Co3Al [P-3m1]
functional: DFT (PBE)
mean atomic volume: 12 Å3/atom

Sb2CO5 [Imm2]
functional: PBE+D3(BJ)
mean atomic volume: 13 Å3/atom

Sb [Pm-3m]
functional: r2SCAN meta-GGA
mean atomic volume: 29 Å3/atom
measured: volume = 31.55 Å³/atom (diffraction)

GeSc4Te7 [P-3m1]
functional: DFT-LDA
mean atomic volume: 27 Å3/atom

Co3Ni3Cd2C2 [P4mm], +1.5% biaxial strain in the (110) plane
functional: DFT (PBE)
mean atomic volume: 12 Å3/atom

bcc Ag
functional: DFT (PBEsol)
mean atomic volume: 17 Å3/atom
measured: Ag (Fm-3m): volume = 16.87 Å³/atom (diffraction)

1:2 ordered perovskite Nb2MgBa3O9, -3.6% [0001] uniaxial strain
functional: r2SCAN meta-GGA
mean atomic volume: 13 Å3/atom
measured: unstrained Nb2MgBa3O9 (P-3m1): volume = 13.65 Å³/atom (diffraction)

InGa2As3 [P63mc]
functional: PET-OMat-S (machine-learned potential)
mean atomic volume: 26 Å3/atom

Zn2SSe [R3m]
functional: PET-OMAD-S (machine-learned potential)
mean atomic volume: 21 Å3/atom

BaSrTi2O6 [P4mm]
functional: rigid-ion Morse (force field)
remark: doubtful
mean atomic volume: 12 Å3/atom

ZnGeN2 [P21/c]
functional: DFT (PBE)
mean atomic volume: 12 Å3/atom
measured: ZnGeN2 (Pna21): volume = 11.40 Å³/atom (diffraction)

Ga3In4As7 [R3m], -2% equibiaxial strain in (0001)
functional: SevenNet-l3i5+D3(BJ) (machine-learned potential)
mean atomic volume: 25 Å3/atom